SnTiScN in P63mc, (10-10) slab, 13.7 Å film by HSEsol (remark: doubtful: it includes the strain energy of another functional's geometry) -> specific surface energy 2.09 J m-2
B2 FeSi, Hf incorporated on the Fe sublattice (Hf_Fe), 1 in 16 by r2SCAN -> substitution energy 3.77 eV
YAP (AlYO3) by MACE-MPA-0+D3(BJ) (machine-learned potential) -> V/N 10.3 Å³/atom [experiment: AlYO3 (P63/mmc): volume = 12.34 Å³/atom (diffraction)]
WNb4C2N3 in P-6m2, neutral W vacancy (V_W), 40-atom cell by r2SCAN -> mean outward relaxation of the nearest neighbours around the defect 0.121 Å, largest atomic shift in the host crystal 0.190 Å